Computed values

Task: estimate the SevenNet-l3i5 (machine-learned potential) result for Si2CO6 (C2).
Answer: volume 10.8 Å³/atom

Task: estimate the PET-OMat-S (machine-learned potential) result for NbP (I41md) (-2.4% biaxial strain in the (100) plane).
Answer: volume 15.7 Å³/atom

Task: estimate the rev-vdW-DF2 result for SnC (P63/mmc).
Answer: volume 20.7 Å³/atom

Q: What does PBE+D3(BJ) give for Se3As2S11 (P-1) (-1.6% uniaxial strain along [001])?
A: The volume is 22.2 Å³/atom.

Q: What does GGA-PBE give for Sn2P (I41/amd) (+2.25% biaxial strain parallel to (001))?
A: The volume is 25.3 Å³/atom.

Q: What does GGA-PBEsol give for ZrTi7N8 (C2/m) (+1% biaxial strain in the (001) plane)?
A: The volume is 9.8 Å³/atom.

Task: estimate the GGA-PBE result for La8Ni5B12 (C2/m).
Answer: volume 17.2 Å³/atom

Task: estimate the PET-OMAD-S (machine-learned potential) result for ZrLu (Cm) (-1.6% axial strain in the [010] direction).
Answer: volume 24.3 Å³/atom

Task: estimate the PET-MAD-S 1.6 (machine-learned potential) result for 1T-RhTe2 (P-3m1) (-2.4% biaxial strain parallel to (0001)).
Answer: volume 24.4 Å³/atom
Measurements on unstrained RhTe2 (Pa-3) find a volume of 22.27 Å³/atom (diffraction).

Task: estimate the PET-OMAD-S (machine-learned potential) result for Ag6ZnSn (Pmm2).
Answer: volume 17.0 Å³/atom

Task: estimate the SevenNet-l3i5 (machine-learned potential) result for LaMg7 (P4/mmm).
Answer: volume 25.5 Å³/atom

Task: estimate the GGA-PBEsol result for GeO2 (Pa-3).
Answer: volume 8.7 Å³/atom
Experimentally, GeO2 (P42/mnm) has a volume of 9.21 Å³/atom (diffraction).

Task: estimate the DFT-LDA result for In4O4SeS (P-6m2) (-0.5% biaxial strain parallel to (0001)).
Answer: volume 14.8 Å³/atom

Q: What does LAK give for TiSnPb2O6 (P4mm) (at 12 GPa)?
A: The volume is 12.6 Å³/atom.

Task: estimate the PET-OMat-S (machine-learned potential) result for BiSmCuO4 (I4mm).
Answer: volume 14.0 Å³/atom

Q: What does GGA-PBE give for ordered InAs0.5P0.5 (P-4m2) (-1% axial strain in the [001] direction)?
A: The volume is 27.9 Å³/atom.

Task: estimate the r²SCAN result for YSc2N3 (P2/m).
Answer: volume 12.6 Å³/atom

Q: What does optB88-vdW give for AgLiCl2 (R-3m) (+1.6% axial strain in the [1-100] direction)?
A: The volume is 19.7 Å³/atom.

Q: What does Stillinger-Weber (force field) give for Zn5S3SeTe (R3m) (-1.2% biaxial strain in the (0001) plane)?
A: The volume is 22.2 Å³/atom.

Q: What does PBE+D3(BJ) give for AlB2Sb3 (P-6m2)?
A: The volume is 21.9 Å³/atom.

Task: estimate the MACE-MPA-0 (machine-learned potential) result for Ag4Pd (Ccce).
Answer: volume 19.7 Å³/atom

Task: estimate the PET-OMat-S (machine-learned potential) result for Al2Ti4CN (P-3m1) (+1.5% biaxial strain parallel to (0001)).
Answer: volume 14.0 Å³/atom

Q: What does PBE+D3(BJ) give for GaInSSe (P-6m2)?
A: The volume is 25.3 Å³/atom.

Task: estimate the PET-OMat-S (machine-learned potential) result for ordered HgS0.6Te0.4 (I-4m2).
Answer: volume 30.7 Å³/atom

Q: What does Stillinger-Weber (force field) give for ZnHg3Cd2Te6 (P3m1) (ordered, space group P3m1, 20% unlike pairs)?
A: The volume is 32.8 Å³/atom.

Task: estimate the GGA-PBEsol result for TiMgO3 (C2/m) (+1% biaxial strain parallel to (001)).
Answer: volume 10.5 Å³/atom
As measured, unstrained TiMgO3 (R-3) has a volume of 10.25 Å³/atom (diffraction).

Q: What does GGA-PBE give for Ga2PbTe4 (I-4m2)?
A: The volume is 31.5 Å³/atom.

Task: estimate the DFT-LDA result for GeBiSbS4 (I-4m2).
Answer: volume 22.8 Å³/atom

Task: estimate the GGA-PBEsol result for Ni3FeMn2 (Pmmm).
Answer: volume 10.6 Å³/atom

Q: What does MACE-MPA-0 (machine-learned potential) give for RhCd2 (P4/mmm) (-0.8% biaxial strain in the (001) plane)?
A: The volume is 21.7 Å³/atom.

Q: What does MACE-MPA-0 (machine-learned potential) give for Ca2PbO4 (Pbam)?
A: The volume is 14.3 Å³/atom.
Experiment gives it a volume of 13.73 Å³/atom (diffraction).

Q: What does PW91 give for Sn3SrBa2O9 (P4/mmm)?
A: The volume is 14.6 Å³/atom.